First-principles data

BaCuBSe3 (space group C2/m, #12), (001) slab, slab thickness = 7.1 Å by r²SCAN => surface formation energy 0.17 J/m2
rubidium manganese phosphide RbMnP (space group P4/nmm, #129), V_P^×, 24-atom supercell, referenced to the pure elements by PET-OMat-S (machine-learned potential) => E_f 3.43 eV
gold gallium telluride AuGaTe3 (space group P-1, #2), (010) slab, slab thickness = 12.8 Å by PET-OMat-S (machine-learned potential) => surface formation energy 0.18 J/m2
Y-Sc-Ag-Cu compound YScAgCu (space group P4mm, #99), (110) slab, slab thickness = 4.8 Å by HSE06 => calculated band gap 0.00 eV
sellaite (magnesium difluoride), O_F, O doping level: 3.12% by PBEsol => net μ_spin per cell 1 Bohr magnetons, maximum local spin moment 0.779 Bohr magnetons
Hf2TiGeO8 (space group Pmmm, #47), V_Hf^× (site 1 of 2), 36-atom supercell by r²SCAN => average outward movement of the atoms coordinating the defect site 0.165 angstrom, max. displacement of host atoms 0.169 angstrom
η2-AlCu (space group C2/m, #12), Ge_Cu (site 3 of 3), 1/15 substitution by PBEsol => substitution energy E_sub 1.81 eV
D024 TiPd3, Au_Pd (site 1 of 2), 1/36 substitution by HISS => average DOS within approximately ±0.4 eV of the Fermi level 0.285 states/eV per atom
orthorhombic perovskite scandium orthoaluminate by DSH => calculated largest energy gap near the Fermi level 8.325 eV, calculated HOMO-LUMO gap 8.325 eV
In6PAs3Sb2 (space group P-4m2, #115), Zn_In (next to 4 As), 1/12 substitution by HSE06 => calculated largest energy gap near the Fermi level 0.250 eV, calculated HOMO-LUMO gap 0.000 eV
Ca-Pd compound Ca2Pd (space group P-62m, #189), (10-10) slab, slab thickness = 20.5 Å by HSE06 (remark: doubtful: this k-mesh is coarse for a metal) => work function Φ 2.57 eV
cesium thallium potassium sulfide CsTlK2S2 (space group Pmn2_1, #31) by optB88-vdW => hole conductivity effective mass (directional harmonic mean) 1.216 mₑ
strontium nickel aluminum germanide Sr3NiAl3Ge2 (space group P-62m, #189) by LDA (remark: doubtful: it includes the strain energy of another functional's geometry) => enthalpy of formation -0.44 eV per atom
hafnium chromium silicide Hf2CrSi2 (space group P4/mbm, #127), (100) slab, slab thickness = 12.8 Å by HSE06 => calculated band gap 0.00 eV
Mg2YSi2 (space group P4/mmm), neutral Y vacancy, 30-atom cell by LDA => average DOS within approximately ±0.4 eV of the Fermi level 0.318 states/eV per atom
Cd3ZnO4 (space group Cmmm), neutral Cd vacancy (site 2 of 2), 32-atom cell by HSE06 => calculated largest energy gap near the Fermi level 0.790 eV, calculated HOMO-LUMO gap 0.000 eV, net μ_spin per cell 2 Bohr magnetons, maximum local spin moment 0.246 Bohr magnetons [observed: undoped Cd3ZnO4 (alloy, Fm-3m): optical gap = 2.8 eV]
calcium aluminum germanide Ca3Al2Ge4 (space group C2/m, #12), (010) slab, slab thickness = 6.1 Å by HSE06 => calculated band gap 0.00 eV
L12-ordered CoPt3 by LDA => average DOS within approximately ±0.4 eV of the Fermi level 1.390 states/eV per atom, spin polarization around the Fermi energy -41.61 %, maximum local spin moment 1.743 Bohr magnetons [observed: ordered moment = 1.64 μB (Cu3Au type, for Co, atomically ordered)]
Li3H3N2 (space group Pm), S substituting for N (4-fold site), 1 in 8 by DD-r2SCANH (remark: doubtful: a hybrid seldom loses a moment, so this one has probably kept a false state from its start) => calculated largest energy gap near the Fermi level 3.164 eV, calculated HOMO-LUMO gap 0.000 eV, net μ_spin per cell 0.000 Bohr magnetons, maximum local spin moment 0.000 Bohr magnetons
manganese zinc fluoride MnZnF4 (space group P2_1/c, #14) by PBEsol (remark: not the ground state; doubtful) => hole conductivity effective mass (directional harmonic mean) 2.552 mₑ
Mg-Cu-Al compound MgCu6Al (space group P-6m2, #187), Al_Cu^× (site 1 of 2), 24-atom supercell, referenced to the pure elements by r²SCAN (remark: doubtful) => E_f -0.04 eV
Sr-Pd compound Sr2Pd (space group I4/mcm, #140), (101) slab, slab thickness = 10.1 Å by HSE06 => work function Φ 2.59 eV
LiTiNO (space group Pmmn), neutral Li vacancy, 32-atom cell, from the pure elements by r2SCAN+rVV10 => E_f 4.10 eV
La-Cu-Al-In compound La2Cu8AlIn (space group Immm, #71) by PBEsol => average DOS within approximately ±0.4 eV of the Fermi level 0.538 states/eV per atom, enthalpy of mixing ΔH_mix from the Cmmm end members LaCu4In and LaCu4Al 3.645 meV atom⁻¹